Calculated properties

Experimentally, Nb2AlC (P63/mmc) has a = 3.106 Å (powder, X-ray diffraction). PBE gives 211 MAX phase Nb2AlC a unit-cell parameter a of 3.115 Å and a unit-cell parameter c of 13.93 Å.

PBE gives a P atom occupying a S lattice site (site 1 of 3) in hexagonal La3AgSiS7 in P63 (7.14% P) a unit-cell parameter a of 10.50 Å, a unit-cell parameter c of 5.855 Å, a mean dopant–nearest-neighbour distance of 2.181 Å and an atomic volume change ΔΩ/Ω0 of 0.544 %.

PBEsol predicts that orthorhombic ordered Hf0.5Ti0.5Si in Pmn21 has a unit-cell parameter a of 3.687 Å, a b of 6.641 Å, a unit-cell parameter c of 5.098 Å, a mass per unit volume of 7.516 g/cm3, an average nearest-neighbor distance of 2.513 Å and a minimum interatomic distance of 2.419 Å.

PBEsol predicts that LiCu3I4 in P-43m has a unit-cell parameter a of 6.026 Å.

PBEsol predicts that rhombohedral ordered Cd0.5Zn0.5O in R3m has a unit-cell parameter a of 3.366 Å and a unit-cell parameter c of 17.02 Å.

PBEsol gives orthorhombic ordered Ge0.25Si0.75O2 in Pmmm a unit-cell parameter a of 2.734 Å, a b of 6.004 Å and a unit-cell parameter c of 6.033 Å.

PBEsol predicts that L11 NiCu in R-3m has a unit-cell parameter a of 2.471 Å and a unit-cell parameter c of 12.20 Å.

PBEsol predicts that a F atom occupying an O lattice site in cubic Y4ZnP4O in P-43m (1 in 4) has a unit-cell parameter a of 5.840 Å, an average of the 4 shortest interatomic distances from the doping site of 2.324 Å and an atomic volume change ΔΩ/Ω0 of -0.229 %.

rev-vdW-DF2 gives In substituting for Pb in PbSnS3 in R3m (under +0.8% of biaxial strain in the (0001) plane (on the ordered crystal's own axes), 25% In) a unit-cell parameter a of 3.858 Å, a unit-cell parameter c of 27.67 Å, an average of the 3 shortest interatomic distances from the doping site of 2.530 Å and an atomic volume change ΔΩ/Ω0 of -2.706 %.

In the lab, LuPd3 (Pm-3m) shows a = 4.029 Å (diffraction). PBEsol gives cubic LuPd3 in Pm-3m a unit-cell parameter a of 4.018 Å.

Experimentally, Ba2GeSe2Te2 (P21/m) has a = 7.321, b = 7.191, c = 9.285 Å (diffraction structure determination, on the paper's own axes). PBEsol gives monoclinic Ba2GeSe2Te2 in P21/m a unit-cell parameter a of 7.368 Å, a b of 7.134 Å and a unit-cell parameter c of 9.244 Å.

Experimentally, Nb3B2 (P4/mbm) has a = 6.185, c = 3.28 Å (tetragonal). r2SCAN gives tetragonal Nb3B2 in P4/mbm a unit-cell parameter a of 6.204 Å and a unit-cell parameter c of 3.293 Å.

PBE+D3(BJ) gives trigonal InGa3Se2S2 in P3m1 a unit-cell parameter a of 3.759 Å and a unit-cell parameter c of 15.81 Å.

Experiment gives Ca4Sb2O (I4/mmm) a = 4.677 Å. r2SCAN predicts that anti-Ruddlesden-Popper Ca4Sb2O in I4/mmm has a unit-cell parameter a of 4.697 Å, a unit-cell parameter c of 16.31 Å, a mass per unit volume of 3.875 g/cm3, an average nearest-neighbor distance of 2.688 Å and a mean nearest-neighbour (NN) distance of antimony for a coordination number of 9 of 3.294 Å.

Experiment gives SeS (phase not stated) a density of 3.29 g/cm³. LDA predicts that tetragonal selenium monosulfide in P4/mmm has a unit-cell parameter a of 3.717 Å, a unit-cell parameter c of 2.730 Å, a mass per unit volume of 4.888 g/cm3, an average nearest-neighbor distance of 2.629 Å and a minimum interatomic distance of 2.629 Å.

PBEsol gives a Sc atom occupying a Ta lattice site (site 3 of 3) in rhombohedral Ta3WMo3 in R3m (under -2.25% of biaxial strain in the (0001) plane, 1 in 12) a unit-cell parameter a of 4.400 Å, a unit-cell parameter c of 20.00 Å, an average of the 14 shortest interatomic distances from the doping site of 2.943 Å and an atomic volume change ΔΩ/Ω0 of 0.280 %.

PBE gives a Cd atom occupying a Ga lattice site in gallium(III) nitride (under +4.5% of biaxial strain in the (0001) plane, 1 in 18) a unit-cell parameter a of 3.364 Å, a unit-cell parameter c of 5.181 Å, an average of the 4 shortest interatomic distances from the doping site of 2.245 Å and an atomic volume change ΔΩ/Ω0 of 0.698 %.

r2SCAN predicts that CuAu-ordered GaP0.5As0.5 has a unit-cell parameter a of 3.928 Å and a unit-cell parameter c of 5.561 Å.

PBEsol gives a slab model of the (100) surface of Lu2Pd2In (about 8 Å thick (on the ordered crystal's own axes)) a unit-cell parameter a of 3.574 Å, a b of 7.543 Å, an average nearest-neighbor distance of 2.792 Å and a height difference Δz between the highest and lowest atoms of 6.083 Å.

PBEsol predicts that half-Heusler TiCoAs has a unit-cell parameter a of 5.542 Å.

PBE gives trigonal In2AlSb3 in P3m1 a unit-cell parameter a of 4.598 Å and a unit-cell parameter c of 11.26 Å.

PBE gives a Sb atom occupying a Pb lattice site in tetragonal perovskite lead titanium oxide (25% Sb) a unit-cell parameter a of 3.855 Å, a unit-cell parameter c of 4.713 Å, an average of the 4 shortest interatomic distances from the doping site of 2.119 Å and an atomic volume change ΔΩ/Ω0 of -0.344 %.

r2SCAN predicts that a Cl atom occupying a S lattice site (site 1 of 2) in orthorhombic ordered SnS1.5Te0.5 in Ima2 (1 in 12) has a unit-cell parameter a of 7.925 Å, a b of 10.70 Å, a unit-cell parameter c of 7.499 Å, an average of the 3 shortest interatomic distances from the doping site of 2.855 Å and an atomic volume change ΔΩ/Ω0 of 1.011 %.

LDA predicts that trigonal Mg2ZnO3 in P-3m1 (under +1.2% of biaxial strain in the (0001) plane ({111} on the underlying cubic axes)) has a unit-cell parameter a of 2.998 Å and a unit-cell parameter c of 7.166 Å.